| Formula | Space group | System | Theory | Remark | Result | experiment |
|---|---|---|---|---|---|---|
| Zn<sub>7</sub>S<sub>5</sub>Te<sub>2</sub> | P1 | - | HSE06 | - | theoretical largest E<sub>g</sub> near the Fermi energy 1.921 eV; theoretical energy gap between occupied and unoccupied states 1.921 eV | - |
| InAl2BP4 | Cm | neutral Al-on-B antisite, 32-atom cell | HSE06@PBE | - | theoretical largest E<sub>g</sub> near the Fermi energy 1.321 eV; theoretical energy gap between occupied and unoccupied states 1.321 eV | - |
| CdVO3 | Pnma | neutral O vacancy (1-fold site), 40-atom cell | r2SCAN0 | - | theoretical largest E<sub>g</sub> near the Fermi energy 2.584 eV; theoretical energy gap between occupied and unoccupied states 2.584 eV; net spin magnetization integrated over the cell 8 μB; maximum local spin moment 1.045 μB | - |
| HfS3 | P21/m | V substituting for Hf, 1 in 8 | HSE06+D3(BJ) | - | theoretical largest E<sub>g</sub> near the Fermi energy 1.954 eV; theoretical energy gap between occupied and unoccupied states 1.954 eV; net spin magnetization integrated over the cell 1 μB; maximum local spin moment 1.363 μB | undoped HfS3 (monoclinic P2_1/m, P21/m): band gap 2.45 eV (single crystal, UV-VIS absorption) |
| IrBiS | P2<sub>1</sub>3 | - | r²SCAN | - | theoretical largest E<sub>g</sub> near the Fermi energy 0.960 eV; theoretical energy gap between occupied and unoccupied states 0.960 eV | - |
| CdHgSeTe | P2 | In substituting for Cd (InCd) (next to 1 Se and 3 Te), site fraction 1/6 | HSE06 | - | theoretical largest E<sub>g</sub> near the Fermi energy 0.230 eV; theoretical energy gap between occupied and unoccupied states 0.000 eV | - |
| SrB<sub>2</sub>C<sub>2</sub> | I4/mcm | Ge substituting for B (GeB), site fraction 1/16 | r²SCAN | - | theoretical largest E<sub>g</sub> near the Fermi energy 0.551 eV; theoretical energy gap between occupied and unoccupied states 0.000 eV | - |
| AcScTeO<sub>6</sub> | P312 | - | HSE06 | - | theoretical largest E<sub>g</sub> near the Fermi energy 4.758 eV; theoretical energy gap between occupied and unoccupied states 4.758 eV | - |
| cubic scandium trifluoride | - | Cl substituting for F (ClF), site fraction 1/24 | MGGAC | - | theoretical largest E<sub>g</sub> near the Fermi energy 5.908 eV; theoretical energy gap between occupied and unoccupied states 5.908 eV | - |
| chalcopyrite magnesium silicon arsenide | - | - | HSEsol | - | theoretical largest E<sub>g</sub> near the Fermi energy 1.769 eV; theoretical energy gap between occupied and unoccupied states 1.769 eV | optical gap 1.83 eV (at an unstated temperature) |
| NaCNS | Pnma | P substituting for S (PS), site fraction 1/8 | r²SCAN | - | theoretical largest E<sub>g</sub> near the Fermi energy 2.732 eV; theoretical energy gap between occupied and unoccupied states 0.762 eV | - |
| H<sub>4</sub>MnPO<sub>5</sub>F | P-1 | Cr substituting for Mn (CrMn), site fraction 1/4 | HSE06 | - | theoretical largest E<sub>g</sub> near the Fermi energy 3.585 eV; theoretical energy gap between occupied and unoccupied states 3.585 eV; net spin magnetization integrated over the cell 19 μB; maximum local spin moment 4.460 μB | - |
| KDP-type H<sub>6</sub>AsNO<sub>4</sub> | - | Sn substituting for As (SnAs), site fraction 1/4 | AM05 | - | theoretical largest E<sub>g</sub> near the Fermi energy 3.758 eV; theoretical energy gap between occupied and unoccupied states 0.000 eV | - |
| Ga<sub>6</sub>AlSb<sub>7</sub> | P1 | neutral Ga antisite on the Sb site (GaSb) (site 2 of 7), 28-site supercell | HSE06 | - | theoretical largest E<sub>g</sub> near the Fermi energy 0.644 eV; theoretical energy gap between occupied and unoccupied states 0.000 eV | - |
| Rb<sub>2</sub>CaNiF<sub>6</sub> | Fm-3m | Ga substituting for Ni (GaNi), site fraction 1/4 | DD-r2SCANH | doubtful: the moment doesn't fit the electron count, so bands are partly filled on this k-mesh | theoretical largest E<sub>g</sub> near the Fermi energy 9.404 eV; theoretical energy gap between occupied and unoccupied states 0.000 eV; net spin magnetization integrated over the cell 6 μB; maximum local spin moment 1.865 μB | - |
| ordered Ba<sub>0.5</sub>Sr<sub>0.5</sub>Te | R3m | As substituting for Te (AsTe) (site 2 of 2), site fraction 1/14 | HISS | doubtful: the run may have ended in a false, metastable or unconverged electronic or spin state | theoretical largest E<sub>g</sub> near the Fermi energy 1.410 eV; theoretical energy gap between occupied and unoccupied states 1.410 eV; maximum local spin moment 0.649 μB | - |
| Hf<sub>2</sub>Sn<sub>2</sub>S<sub>5</sub>Se<sub>3</sub> | Pm | neutral Se-site vacancy (VSe) (site 3 of 3), 24-site supercell | HSE06+D3(BJ) | doubtful: a hybrid seldom loses a moment, so this one has probably kept a false state from its start | theoretical largest E<sub>g</sub> near the Fermi energy 1.403 eV; theoretical energy gap between occupied and unoccupied states 0.043 eV; net spin magnetization integrated over the cell 0.000 μB; maximum local spin moment 0.040 μB | - |
| ScGeSbTe<sub>4</sub> | Cm | - | HSE06 | - | theoretical largest E<sub>g</sub> near the Fermi energy 0.560 eV; theoretical energy gap between occupied and unoccupied states 0.560 eV | - |
| In<sub>2</sub>GaPAs<sub>2</sub> | Pm | neutral P antisite on the As site (PAs) (site 1 of 4), 24-site supercell | GW (G0W0 from r2SCAN) | - | theoretical largest E<sub>g</sub> near the Fermi energy 0.685 eV; theoretical energy gap between occupied and unoccupied states 0.685 eV | - |
| SrAl<sub>6</sub>HfO<sub>12</sub> | C2 | neutral O-site vacancy (VO) (site 2 of 6), 40-site supercell | vdW-DF2 | - | theoretical largest E<sub>g</sub> near the Fermi energy 2.513 eV; theoretical energy gap between occupied and unoccupied states 2.513 eV | - |
| Sn<sub>2</sub>TiO<sub>4</sub> | P4<sub>2</sub>/mbc | - | PBE0-1/3 | - | theoretical largest E<sub>g</sub> near the Fermi energy 3.249 eV; theoretical energy gap between occupied and unoccupied states 3.249 eV | band gap 1.5 eV (powder, surface photovoltage spectroscopy) |
| B-Ta2O5 | C2/c | - | rSCAN | - | theoretical largest E<sub>g</sub> near the Fermi energy 3.626 eV; theoretical energy gap between occupied and unoccupied states 3.626 eV | Ta2O5 (phase not stated): band gap 4.0 eV (n-type) |
| pyrite-type GeN2 | Pa-3 | Mg substituting for Ge, 25% Mg | B1WC | doubtful: the moment doesn't fit the electron count, so bands are partly filled on this k-mesh | theoretical largest E<sub>g</sub> near the Fermi energy 2.216 eV; theoretical energy gap between occupied and unoccupied states 0.000 eV; net spin magnetization integrated over the cell 0.889 μB; maximum local spin moment 0.106 μB | - |
| TlCuTiTe3 | P-1 | neutral Te-on-Ti antisite, 36-atom cell | HSE06 | - | theoretical largest E<sub>g</sub> near the Fermi energy 0.588 eV; theoretical energy gap between occupied and unoccupied states 0.588 eV | - |
| double perovskite LiLa<sub>2</sub>RuO<sub>6</sub> | - | neutral La antisite on the Ru site (LaRu), 40-site supercell | HSE06 | not the ground state | theoretical largest E<sub>g</sub> near the Fermi energy 1.544 eV; theoretical energy gap between occupied and unoccupied states 0.220 eV; net spin magnetization integrated over the cell 7 μB; maximum local spin moment 1.771 μB | - |
| Sr3MgV2O9 | P-3m1 | - | SCAN0 | - | theoretical largest E<sub>g</sub> near the Fermi energy 3.550 eV; theoretical energy gap between occupied and unoccupied states 3.550 eV | - |
| YSc7N8 | Fm-3m | neutral Y-on-Sc antisite (site 2 of 2), 32-atom cell | r²SCAN | - | theoretical largest E<sub>g</sub> near the Fermi energy 0.295 eV; theoretical energy gap between occupied and unoccupied states 0.295 eV | - |
| In2Ga2S3Se | R3m | neutral In vacancy (site 2 of 2), 32-atom cell | LDA | - | theoretical largest E<sub>g</sub> near the Fermi energy 0.627 eV; theoretical energy gap between occupied and unoccupied states 0.000 eV | - |
| Fr<sub>2</sub>CoF<sub>6</sub> | Fm-3m | - | HSE06 | doubtful: the cells may be in different spin or electronic states, so their differences needn't come from the stated change | theoretical largest E<sub>g</sub> near the Fermi energy 1.998 eV; theoretical energy gap between occupied and unoccupied states 1.998 eV; maximum local spin moment 0.968 μB | - |
| K2RbP | No. 225 | As_P, 1 in 8 | rMS-RPBEl | - | theoretical largest E<sub>g</sub> near the Fermi energy 1.164 eV; theoretical energy gap between occupied and unoccupied states 1.164 eV | - |
| Cd4ZnSeTe4 | Cm | neutral Te vacancy (site 2 of 4), 30-atom cell | DD-r2SCANH | - | theoretical largest E<sub>g</sub> near the Fermi energy 2.067 eV; theoretical energy gap between occupied and unoccupied states 2.067 eV | - |
| lutetium disilicate (Lu<sub>2</sub>Si<sub>2</sub>O<sub>7</sub>) | P4<sub>1</sub>2<sub>1</sub>2 | neutral Si-site vacancy (VSi), 44-site supercell | HSEsol | - | theoretical largest E<sub>g</sub> near the Fermi energy 2.998 eV; theoretical energy gap between occupied and unoccupied states 2.998 eV; net spin magnetization integrated over the cell 2 μB; maximum local spin moment 0.701 μB | undoped Lu2Si2O7 (C2/m): optical gap 7.15 eV (10 K, exciton peak in synchrotron VUV luminescence excitation) |